Simulation summary

Within r2SCAN, BaAg2Sn3 (P6/mmm) (remark: doubtful) is found to have a density of states within about 0.2 eV of the Fermi level of 0.399 states/eV per atom.

tetragonal As4 In2 Mg1 Sn1 (No. 121) (at 2 GPa) was studied in HSE06, where its computed band gap equals 1.0 eV.

monoclinic Cs2 Ga1 In1 Se4 (No. 5) was studied in r2SCAN+SOC, where its volume equals 37 Å³ per atom.

tetragonal In2 Pt1 Rh1 (No. 123) was studied in PBEsol+DMFT, where its largest lasting moment of a d shell in the paramagnet equals 0.070 μB, its largest instantaneous moment of a d shell equals 1.138 μB and its mass enhancement of the quasiparticles equals 1.067.

Within LDA, tetragonal Al2 Ru1 (No. 139) is found to have a volume of 13 Å³ per atom.

Within r2SCAN, hexagonal Al1 Ge1 Sc1 (No. 189) is found to have a resistivity at 300 K of 98 μΩ cm.

rhombohedral Lu1 P1 Se1 Zr1 (No. 160) (on the lattice of ScZrPSe) was studied in LDA, where its computed band gap equals 0.0 eV.

Within HSE06, orthorhombic Ba1 Ca1 Cd1 Sb2 (No. 36) is found to have a computed band gap of 0.8 eV.

Within r2SCAN+SOC, trigonal Sb2 Te1 Y3 (No. 164) is found to have a formation energy of -1.5 eV per atom.

Within HSE06, B11 TiAu (No. 129) (+2.4% uniaxial strain along [001]) is found to have a lowest optical phonon at the zone centre (negative if imaginary) of 102.3 cm⁻¹.

Within HSE06, CdZnO2 (Pmc21) is found to have a computed smallest direct gap of 1.582 eV.

Within TM, cubic Co1 Mn2 Sn1 (No. 216) is found to have a net magnetic moment of 1.9 μB per atom. In experiments on Co1 Mn2 Sn1 (F-43m), the saturation moment per atom is 0.745 μB (polycrystal, 5 K, SQUID).

Within HSE06, cubic ordered Mg0.75Hg0.25Te (No. 215) (-1.5% uniaxial strain along [001]) is found to have a computed smallest direct gap of 1.925 eV, an energy relative to the unstrained cell of 0.559 meV/atom and a uniaxial stress, positive in tension of -0.340 GPa.

rhombohedral N2 Zr3 (No. 167) was studied in r2SCAN, where its resistivity from phonons at 300 K (in the basal plane) equals 57.19 μΩ cm, its resistivity from phonons at 300 K (along c) equals 30.66 μΩ cm, its electron-phonon coupling constant λ equals 0.372 and its electrons' mean free path at 300 K equals 5.154 nm.

Within MACE-MPA-0 (machine-learned potential), hexagonal Al3 Co1 Ge1 Sc3 Si1 (No. 174) is found to have a bulk modulus of 110 GPa.

monoclinic As1 Bi2 P1 Sc4 (No. 10) (at 1.5 GPa) was studied in r2SCAN, where its lowest optical phonon at the zone centre (negative if imaginary) equals 72.59 cm⁻¹.

Within MACE-MPA-0 (machine-learned potential), rhombohedral Mo2 Ta1 Ti2 (No. 166) is found to have a lowest optical phonon at the zone centre (negative if imaginary) of 134.0 cm⁻¹.

rhombohedral Al1 In2 La1 O6 (No. 148) was studied in PBEsol (remark: without LO-TO splitting), where its highest zone-center phonon frequency equals 594 cm⁻¹.

Within PBEsol, orthorhombic Ag1 Mo5 Ru1 Ti1 (No. 25) is found to have a lowest optical phonon at the zone centre (negative if imaginary) of 97.06 cm⁻¹.

trigonal Cs1 I1 O6 Pt1 (No. 149) was studied in evGW@r2SCAN, where its computed band gap equals 5.0 eV.

Within LDA, tetragonal ordered In0.5Ga0.5Sb (No. 129) (remark: doubtful: it includes the strain energy of another functional's geometry) is found to have a formation energy of 0.0 eV per atom.

MgIn2Se4 (I-4) was studied in HSE06, where its volume equals 29 Å³ per atom.

Within PET-MAD-S 1.6 (machine-learned potential), tetragonal As4 Cd1 Ge1 Hg1 Sn1 (No. 82) is found to have a volume of 27 Å³ per atom.

Within r2SCAN+D3(BJ)-ATM, Zn2InGa3O8 (R-3m) is found to have a mean electron effective mass of 0.25 electron masses.